DFT results

PBE gives Au2NiSn3 [R-3c] an energy of formation of -0.1 eV/atom. LDA predicts that MoWCSi [P3m1, #156] has an energy of formation of -0.1 eV/atom. PBE gives In4Cu5Ni3 [P63/mmc, #194] an energy of formation of 0.0 eV/atom. LDA gives GaIn2PSb2 [P3m1, #156] an energy of formation of -0.1 eV/atom. As measured, PtAl2 (Fm-3m) has a formation enthalpy of -252 kJ/mol (quoted from the de Boer and Pretorius compilations). MACE-MPA-0 (machine-learned potential) predicts that PtAl2 [P4/mmm, #123] (remark: doubtful: it relaxed to a cell whose proportions differ from the given one's by over 8%) has an energy of formation of -0.6 eV/atom. Measurements on SrTiO3 (Pm-3m) find a formation enthalpy of -400.9 kcal/mol (298 K). MACE-MPA-0 (machine-learned potential) gives strontium titanate (SrTiO3) [P4/mbm, #127] an energy of formation of -3.3 eV/atom. MACE-MPA-0 (machine-learned potential) gives La2GeSiO7 [Cm, #8] an energy of formation of -3.1 eV/atom. PBE predicts that Sn8SiC [Imm2, #44] has an energy of formation of 0.4 eV/atom. WC gives cobalt manganite (CoMn2O4) [Fd-3m, #227] (remark: not the ground state; doubtful: it includes the strain energy of another functional's geometry) an energy of formation of -1.6 eV/atom. LDA predicts that NbYCd2O6 [Fm-3m, #225] has an energy of formation of -2.1 eV/atom. LDA gives SnHgSeTe [Ima2, #46] (remark: doubtful: it includes the strain energy of another functional's geometry) an energy of formation of -0.1 eV/atom. PBEsol predicts that Cd2SrF6 [P-3m1, #164] has an energy of formation of -2.8 eV/atom.